DFT results

Within r2SCAN+U, RuZrCoO6 (space group #14) is found to have a volume of 10.2 Å³/atom.

Within DFT (r2SCAN), RuInO4 (space group #60) is found to have a volume of 11.7 Å³/atom.

MoY2O5 (space group #83) was studied in hybrid DFT (HSE06), where its volume equals 13.1 Å³/atom.

Within r2SCAN+U, MoPO4 (space group #63) is found to have a volume of 11.8 Å³/atom.

YSe2F (space group #63) was studied in r2SCAN+rVV10, where its volume equals 21.0 Å³/atom.

SnZnLi14 (space group #123) was studied in DFT (r2SCAN), where its volume equals 18.8 Å³/atom.

ZnCuSrF7 (space group #11) was studied in DFT (r2SCAN), where its volume equals 12.6 Å³/atom.

As measured, Ga3Nb5 (I4/mcm) has a volume of 16.78 Å³/atom (diffraction). Within DFT-PBEsol, Ga3Nb5 (space group #140) is found to have a volume of 16.4 Å³/atom.